Calculated properties

When F15 H2 N1 O1 Rb4 Ti2 (P1) is calculated with DFT-HSE06, the calculated direct band gap is 5.48 eV.
We ran r2SCAN+rVV10 on germanium monosulfide (GeS) (R-3m) and found that its calculated direct band gap is 0.61 eV. Experiment gives GeS (Pnma) a smallest direct gap of 1.6 eV (single crystal, room-temperature absorption).